compound & space group & case & method & remark & result & experiment \\
\hline
tetragonal bismuth oxybromide & P4/nmm, No. 129 & -4.5% biaxial strain in the (001) plane, other dimensions held & HSE06+D3 & - & strong optical absorption onset E_onset at 10 μm⁻¹ 4.704 eV; reflectance R at λ = 589 nm 17.76 %; refractive index at 589 nm 2.457; extinction coefficient at 589 nm 0.000; refractive index at 193 nm 2.789; extinction coefficient at 193 nm 1.959 & BiOBr (layered BiOBr, P4/nmm): refractive index = 2.2 (nanostructure, at 1550 nm, in the basal plane, spectral ellipsometry) \\
Pb2ZnF6 & I4/mmm, No. 139 & - & r2SCAN meta-GGA & - & strong optical absorption onset E_onset at 10 μm⁻¹ 5.457 eV; reflectance R at λ = 589 nm 8.862 %; refractive index at 589 nm 1.848; extinction coefficient at 589 nm 0.000; refractive index at 193 nm 2.323; extinction coefficient at 193 nm 1.018 & - \\
NiTa2O6 (nickel tantalate) & P-421m, No. 113 & - & HSE06 hybrid DFT & - & strong optical absorption onset E_onset at 10 μm⁻¹ 4.828 eV; reflectance R at λ = 589 nm 13.93 %; refractive index at 589 nm 2.191; extinction coefficient at 589 nm 0.000; refractive index at 193 nm 2.957; extinction coefficient at 193 nm 1.153 & - \\
Sr2Y2O5 & P4/mmm, No. 123 & on the lattice of Sr2Sc2O5 & HSE06 hybrid DFT & - & strong optical absorption onset E_onset at 10 μm⁻¹ 5.873 eV; reflectance R at λ = 589 nm 10.41 %; refractive index at 589 nm 1.953; extinction coefficient at 589 nm 0.000; refractive index at 193 nm 2.623; extinction coefficient at 193 nm 0.526 & - \\
Ba2SH2 & I4/mmm & on the lattice of Ra2SH2 & SCAN0 & - & strong optical absorption onset E_onset at 10 μm⁻¹ 4.834 eV; reflectance R at λ = 589 nm 11.19 %; refractive index at 589 nm 2.005; extinction coefficient at 589 nm 0.000; refractive index at 193 nm 2.776; extinction coefficient at 193 nm 1.052 & - \\
beta-beryllium oxide & - & +1% biaxial strain in the (100) plane & SCAN & - & strong optical absorption onset E_onset at 10 μm⁻¹ 8.703 eV; reflectance R at λ = 589 nm 6.343 %; refractive index at 589 nm 1.673; extinction coefficient at 589 nm 0.000; refractive index at 193 nm 1.803; extinction coefficient at 193 nm 0.000 & unstrained BeO (hexagonal, P63mc): refractive index = 1.72 (at 589 nm) \\
BeMg2SeTe2 & Imm2, No. 44 & -2.4% biaxial strain in the (010) plane & HSEsol & - & strong optical absorption onset E_onset at 10 μm⁻¹ 4.251 eV; reflectance R at λ = 589 nm 18.25 %; refractive index at 589 nm 2.491; extinction coefficient at 589 nm 0.001; refractive index at 193 nm 2.186; extinction coefficient at 193 nm 2.547 & - \\
CoPS (cobalt phosphosulfide) & Pmn21, No. 31 & - & mBEEF & - & strong optical absorption onset E_onset at 10 μm⁻¹ 1.826 eV; reflectance R at λ = 589 nm 43.45 %; refractive index at 589 nm 4.619; extinction coefficient at 589 nm 1.047; refractive index at 193 nm 2.111; extinction coefficient at 193 nm 2.268 & - \\
xenotime-type lutetium arsenate & - & - & N12 & - & strong optical absorption onset E_onset at 10 μm⁻¹ 5.436 eV; reflectance R at λ = 589 nm 10.26 %; refractive index at 589 nm 1.943; extinction coefficient at 589 nm 0.000; refractive index at 193 nm 2.373; extinction coefficient at 193 nm 0.454 & - \\
K2HfBr5I & I4mm, No. 107 & on the lattice of Tl2HfBr5I & rev-vdW-DF2 & - & strong optical absorption onset E_onset at 10 μm⁻¹ 2.916 eV; reflectance R at λ = 589 nm 15.26 %; refractive index at 589 nm 2.282; extinction coefficient at 589 nm 0.000; refractive index at 193 nm 2.374; extinction coefficient at 193 nm 0.810 & - \\
SrHfSe3 & Amm2 & - & TASK & - & strong optical absorption onset E_onset at 10 μm⁻¹ 2.277 eV; reflectance R at λ = 589 nm 27.79 %; refractive index at 589 nm 3.213; extinction coefficient at 589 nm 0.221; refractive index at 193 nm 2.106; extinction coefficient at 193 nm 1.033 & - \\
Ga4AlP2As3 & Imm2 & +2.4% biaxial strain in the (010) plane & r2SCAN meta-GGA & - & strong optical absorption onset E_onset at 10 μm⁻¹ 2.335 eV; reflectance R at λ = 589 nm 34.47 %; refractive index at 589 nm 3.824; extinction coefficient at 589 nm 0.267; refractive index at 193 nm 1.357; extinction coefficient at 193 nm 2.730 & - \\
MgHf2O5 & Cmcm & on the lattice of MgNb2O5 & DFT (PBEsol) & - & strong optical absorption onset E_onset at 10 μm⁻¹ 5.412 eV; reflectance R at λ = 589 nm 12.06 %; refractive index at 589 nm 2.064; extinction coefficient at 589 nm 0.000; refractive index at 193 nm 2.476; extinction coefficient at 193 nm 0.891 & - \\
TlI-type tin monosulfide & - & +1.6% uniaxial strain along [010] & TASK & - & strong optical absorption onset E_onset at 10 μm⁻¹ 2.040 eV; reflectance R at λ = 589 nm 40.52 %; refractive index at 589 nm 4.423; extinction coefficient at 589 nm 0.580; refractive index at 193 nm 1.344; extinction coefficient at 193 nm 2.048 & unstrained SnS (orthorhombic): refractive index = 3.6 (single crystal, infrared, extrapolated to zero wavelength, excluding lattice and free-carrier parts, infrared reflection) \\
Mg2ZnCdO4 & C2/m, No. 12 & on the lattice of Mg2ZnGeO4 & DFT (PBEsol) & - & strong optical absorption onset E_onset at 10 μm⁻¹ 3.211 eV; reflectance R at λ = 589 nm 14.93 %; refractive index at 589 nm 2.259; extinction coefficient at 589 nm 0.003; refractive index at 193 nm 2.049; extinction coefficient at 193 nm 0.700 & - \\
B4BiAsSb2 & Amm2 & - & DFT (PBEsol) & - & strong optical absorption onset E_onset at 10 μm⁻¹ 2.535 eV; reflectance R at λ = 589 nm 37.33 %; refractive index at 589 nm 4.139; extinction coefficient at 589 nm 0.088; refractive index at 193 nm 1.457; extinction coefficient at 193 nm 3.245 & - \\
PdGeTe3 & C2/m, No. 12 & - & HSE06 hybrid DFT & - & strong optical absorption onset E_onset at 10 μm⁻¹ 1.554 eV; reflectance R at λ = 589 nm 46.33 %; refractive index at 589 nm 4.490; extinction coefficient at 589 nm 1.823; refractive index at 193 nm 1.753; extinction coefficient at 193 nm 2.057 & - \\
TiZr2S5Se & Cm, No. 8 & -0.75% biaxial strain in the (001) plane & HSE06+D3(BJ) & - & strong optical absorption onset E_onset at 10 μm⁻¹ 1.894 eV; reflectance R at λ = 589 nm 37.56 %; refractive index at 589 nm 3.962; extinction coefficient at 589 nm 0.871; refractive index at 193 nm 2.254; extinction coefficient at 193 nm 1.803 & - \\
MnBeZn2S4 & I-42m, No. 121 & on the lattice of MgBeZn2S4 & HSE06 hybrid DFT & - & strong optical absorption onset E_onset at 10 μm⁻¹ 4.896 eV; reflectance R at λ = 589 nm 15.61 %; refractive index at 589 nm 2.306; extinction coefficient at 589 nm 0.000; refractive index at 193 nm 2.969; extinction coefficient at 193 nm 1.186 & - \\
MgSnSi2O7 & C2, No. 5 & - & r2SCAN meta-GGA & - & strong optical absorption onset E_onset at 10 μm⁻¹ 5.716 eV; reflectance R at λ = 589 nm 7.105 %; refractive index at 589 nm 1.727; extinction coefficient at 589 nm 0.000; refractive index at 193 nm 1.937; extinction coefficient at 193 nm 0.367 & - \\
InScB2N4 & P3m1, No. 156 & on the lattice of InAlB2N4 & DFT (PBEsol) & - & strong optical absorption onset E_onset at 10 μm⁻¹ 2.913 eV; reflectance R at λ = 589 nm 23.65 %; refractive index at 589 nm 2.891; extinction coefficient at 589 nm 0.081; refractive index at 193 nm 2.527; extinction coefficient at 193 nm 1.403 & - \\
SnCd2HgS4 & I-42m, No. 121 & - & HSE06 hybrid DFT & - & strong optical absorption onset E_onset at 10 μm⁻¹ 2.187 eV; reflectance R at λ = 589 nm 28.59 %; refractive index at 589 nm 3.292; extinction coefficient at 589 nm 0.142; refractive index at 193 nm 2.099; extinction coefficient at 193 nm 1.697 & - \\
InAl2As3 & Cm & Cm order & mBJ & - & strong optical absorption onset E_onset at 10 μm⁻¹ 2.855 eV; reflectance R at λ = 589 nm 29.87 %; refractive index at 589 nm 3.409; extinction coefficient at 589 nm 0.077; refractive index at 193 nm 1.365; extinction coefficient at 193 nm 2.644 & - \\
Ca2As2O7 (calcium pyroarsenate) & P-1, No. 2 & - & HSE06 hybrid DFT & - & strong optical absorption onset E_onset at 10 μm⁻¹ 6.569 eV; reflectance R at λ = 589 nm 6.549 %; refractive index at 589 nm 1.688; extinction coefficient at 589 nm 0.000; refractive index at 193 nm 2.053; extinction coefficient at 193 nm 0.101 & - \\
Mg4SnSiO8 & P3m1, No. 156 & - & r2SCAN meta-GGA & - & strong optical absorption onset E_onset at 10 μm⁻¹ 4.523 eV; reflectance R at λ = 589 nm 7.856 %; refractive index at 589 nm 1.779; extinction coefficient at 589 nm 0.000; refractive index at 193 nm 1.715; extinction coefficient at 193 nm 0.174 & - \\
BeCd2Te3 & Cmc21 & - & HSE06 hybrid DFT & - & strong optical absorption onset E_onset at 10 μm⁻¹ 3.216 eV; reflectance R at λ = 589 nm 24.00 %; refractive index at 589 nm 2.920; extinction coefficient at 589 nm 0.001; refractive index at 193 nm 1.774; extinction coefficient at 193 nm 2.464 & - \\
Ba2ZrTiO6 & P4/mmm, No. 123 & - & r2SCAN meta-GGA & - & strong optical absorption onset E_onset at 10 μm⁻¹ 3.427 eV; reflectance R at λ = 589 nm 17.01 %; refractive index at 589 nm 2.404; extinction coefficient at 589 nm 0.000; refractive index at 193 nm 2.350; extinction coefficient at 193 nm 1.004 & - \\
C2N2Te & Cmce, No. 64 & - & rVV10 & - & strong optical absorption onset E_onset at 10 μm⁻¹ 3.679 eV; reflectance R at λ = 589 nm 12.46 %; refractive index at 589 nm 2.091; extinction coefficient at 589 nm 0.000; refractive index at 193 nm 1.955; extinction coefficient at 193 nm 1.126 & - \\
CsCuC2 & P4/mmm, No. 123 & - & r2SCAN meta-GGA & - & strong optical absorption onset E_onset at 10 μm⁻¹ 2.337 eV; reflectance R at λ = 589 nm 16.53 %; refractive index at 589 nm 2.312; extinction coefficient at 589 nm 0.331; refractive index at 193 nm 1.602; extinction coefficient at 193 nm 0.309 & - \\
Sb4Se2S3 & C2/c & - & HSE06+D3(BJ) & - & strong optical absorption onset E_onset at 10 μm⁻¹ 1.849 eV; reflectance R at λ = 589 nm 34.77 %; refractive index at 589 nm 3.768; refractive index at 193 nm 1.655; extinction coefficient at 193 nm 2.000 & - \\
Ba2Sc2Sn2O & I4/mmm, No. 139 & - & LAK & doubtful: so small a gap may close between the k-points & strong optical absorption onset E_onset at 10 μm⁻¹ 0.572 eV; reflectance R at λ = 589 nm 38.82 %; refractive index at 589 nm 3.089; extinction coefficient at 589 nm 1.864; refractive index at 193 nm 1.259; extinction coefficient at 193 nm 1.681 & - \\
BeAg2SiTe3S & P1, No. 1 & - & r2SCAN meta-GGA & - & strong optical absorption onset E_onset at 10 μm⁻¹ 2.238 eV; reflectance R at λ = 589 nm 32.40 %; refractive index at 589 nm 3.632; extinction coefficient at 589 nm 0.183; refractive index at 193 nm 1.770; extinction coefficient at 193 nm 2.000 & - \\